Benchmark for BaMg2P2 (P-3m1)

Lattice constant a: calculated: PBE 4.387 Å; PBEsol 4.342 Å; r2SCAN 4.362 Å | lab: 4.367 Å (powder, Guinier X-ray diffraction)
Lattice constant c: calculated: PBEsol 7.501 Å; PBE 7.619 Å; r2SCAN 7.601 Å | lab: 7.58 Å (powder, Guinier X-ray diffraction)